Calculations on the (110) surface plane of lithium aluminum hydride (LiAlH₄) in #215 (5.7 Å slab) with AM05 yield a computed electronic band gap of 4.53 eV.

With HSE06+D3(BJ), we obtain for a (11-20)-oriented Cd₂ZnS₃ surface in #156 (8.1 Å slab) a computed electronic band gap of 2.88 eV.

Calculations on the (0001) surface of B6P in R-3m (7.9 Å film) with DFT-PBE yield a computed electronic band gap of 1.27 eV. In experiments on bulk B6P (boron carbide type, R-3m), the band gap is 3.3 eV (300 K, indirect, E perpendicular to c, optical absorption).

With DFT-HSE06, we obtain for wurtzite cadmium oxide a computed electronic band gap of 1.12 eV. In experiments on CdO (Fm-3m), the optical gap is 2.5 eV (direct).

With vdW-DF-cx, we obtain for the (11-20) surface plane of magnesium phosphide (Mg₃P₂) in #164 (10.3 Å slab) a computed electronic band gap of 0.92 eV. As measured, bulk Mg3P2 (Ia-3) has a band gap of 1.6 eV (approximate value).

With DFT (LDA), we obtain for magnesium scandium sulfide (MgSc₂S₄) in #227 a computed electronic band gap of 1.37 eV. In experiments on it, the band gap is 3.0 eV (powder, 300 K, optical).

With PBE+D3(BJ), we obtain for AuGaGeSe4 in I-4 a computed electronic band gap of 0.56 eV.

Calculations on Y₄Ti₃SnO₁₄ in #166 with TPSS yield a computed electronic band gap of 3.11 eV.

With GLLB-SC, we obtain for a (11-20)-oriented Cs₂PtC₂ surface in #164 (11.5 Å slab) a computed electronic band gap of 2.57 eV.

With PBE0@PBE, we obtain for a (010)-oriented ordered CdS₀.₇₅Se₀.₂₅ surface in #8 (4.2 Å slab) a computed electronic band gap of 3.89 eV.

Calculations on MgCdZnTe₃ in #156 with GLLB-SC yield a computed electronic band gap of 1.61 eV.

With HSEsol, we obtain for a (11-20)-oriented Al₃InAsSb₃ surface in #160 (17.3 Å slab) a computed electronic band gap of 0.90 eV.

Calculations on a 2D sheet of HfSnSe₄ in #12 (2-layer) with HSE06@PBE yield a computed electronic band gap of 1.23 eV.

With DFT-PBEsol, we obtain for rock-salt sodium chloride in #225 a computed electronic band gap of 5.02 eV. As measured, it has a band gap of 8.75 eV.

With GLLB-SC, we obtain for a (11-20) film of Al2CTe (about 7 Å thick (on the ordered crystal's own axes), with Se for the outermost Te) a computed electronic band gap of 2.41 eV.

With DFT-PBEsol, we obtain for the (111) surface of Sc3In in Pm-3m (5.2 Å film) a computed electronic band gap of 0.00 eV.

Calculations on ordered Hf₀.₅Zr₀.₅O₂ in #11 with PW91 yield a computed electronic band gap of 4.29 eV.

With revTPSS, we obtain for Y₃Ga₄AlN₈ in #21 a computed electronic band gap of 1.83 eV.

With DFT-r2SCAN, we obtain for a (111)-oriented alpha-chromium surface (11.4 Å slab) a computed electronic band gap of 0.00 eV. When bulk Cr (Im-3m) is measured, the band gap is 0 eV (a metal, no gap).

With DFT-PBE, we obtain for ordered Hf₀.₂₅Zr₀.₇₅C in #221 a computed electronic band gap of 0.00 eV.

With HSE03, we obtain for a (110)-oriented chalcopyrite copper aluminum diselenide surface (3.9 Å slab) a computed electronic band gap of 3.25 eV. Experiment gives bulk CuAlSe2 (I-42d) a band gap of 2.6 eV.

With DFT-HSE06, we obtain for a (010)-oriented Sc₂Sb₂SeTe₅ surface in #8 (6.0 Å slab) a computed electronic band gap of 0.94 eV.

Calculations on the (100) surface of BiPO4 in Cmcm (10.5 Å film) with MS2 yield a computed electronic band gap of 3.41 eV. In experiments on bulk BiPO4 (P21/c), the band gap is 3.87 eV (powder, diffuse reflectance).

With DFT-PBEsol, we obtain for a (100)-oriented ordered Cd₀.₅Hg₀.₅Te surface in #31 (4.6 Å slab) a computed electronic band gap of 1.89 eV.

With WC, we obtain for a (001)-oriented TiIrSi₂ surface in #11 (12.0 Å slab) a computed electronic band gap of 0.00 eV.

Calculations on a 2D sheet of In₆Se₅S in #8 (2-layer) with HSE06@PBE yield a computed electronic band gap of 1.67 eV.

With DFT-PBE, we obtain for HfZr2SnO8 in P-1 a computed electronic band gap of 2.34 eV.

Calculations on 3C-silicon carbide with GW (G0W0 from PBE) yield a computed electronic band gap of 2.22 eV. Experiment gives it a band gap of 2.2 eV (β (cubic, diamond-type)).

Calculations on monoclinic InGaO3 in C2/m with DFT-r2SCAN yield a computed electronic band gap of 2.31 eV. Experiment gives it a band gap of 3.3 eV (β-Ga2O3 type, approximate).

Calculations on Ta2Se5 in C2/m with DFT (LDA) yield a computed electronic band gap of 0.00 eV.

With DFT-PBE, we obtain for ordered Hf₀.₅Ti₀.₅Te₅ in #38 a computed electronic band gap of 0.00 eV.

Calculations on a (100)-oriented IrPdSi₂ surface in #31 (8.7 Å slab) with DFT-PBEsol yield a computed electronic band gap of 0.00 eV.